DFT results

RbBaPSe4 [P21/m] by r2SCAN+rVV10 => volume 31 Å³ per atom
Sr₃La₂N₄ [C2/m] by DFT-r2SCAN => volume 22 Å³ per atom
CrS₂ [R3̄m] by r2SCAN+rVV10 => volume 18 Å³ per atom
FeRuRh2Ir4 [P4/mmm] by DFT-r2SCAN => volume 14 Å³ per atom
Rb₂Li₁₄Hf₃O₁₄ [Immm] by DFT-r2SCAN => volume 11 Å³ per atom
Pd₂AuIn [P4/mmm] by DFT-r2SCAN => volume 17 Å³ per atom
NbPd2Ge3 [Pmc21] by DFT-r2SCAN => volume 16 Å³ per atom
As₂S₃ [R3̄m] by r2SCAN+rVV10 => volume 20 Å³ per atom [measured: As2S3 (P21/c): volume 23.14 Å³/atom (diffraction)]
La4Co2In5 [P2/m] by DFT-r2SCAN => volume 27 Å³ per atom
Ni₅Au [Cmmm] by DFT-r2SCAN => volume 12 Å³ per atom
RbEu(SeO4)2 [C2/m] by DFT-r2SCAN => volume 19 Å³ per atom
Cm2O2(CN2) [P-3m1] by DFT-r2SCAN => volume 15 Å³ per atom
Y₂FeSi₄ [Amm2] by DFT-r2SCAN => volume 18 Å³ per atom
C12H20Ca2CuN6O22 [P-1] by r2SCAN+U+rVV10 => volume 9 Å³ per atom
GeTaTe₆ [C2/m] by r2SCAN+rVV10 => volume 29 Å³ per atom
Hf2TiNbO [P4/mmm] by DFT-r2SCAN => volume 16 Å³ per atom
ScFe₂₂B₆ [Fm3̄m] by DFT-r2SCAN => volume 11 Å³ per atom
Rh6Zn5Sb [Immm] by DFT-r2SCAN => volume 14 Å³ per atom
Sc₄Mg₃In [I4/mmm] by DFT-r2SCAN => volume 23 Å³ per atom
YCu6Si2 [P4/mmm] by DFT-r2SCAN => volume 14 Å³ per atom
Rb2CuClF3 [Aea2] by r2SCAN+U => volume 21 Å³ per atom
CsPuS₂ [R3̄m] by r2SCAN+rVV10 => volume 30 Å³ per atom
Ba2LaUO6 [R-3] by r2SCAN+U => volume 18 Å³ per atom
CaAgIn [P6̄2m] by DFT-r2SCAN => volume 24 Å³ per atom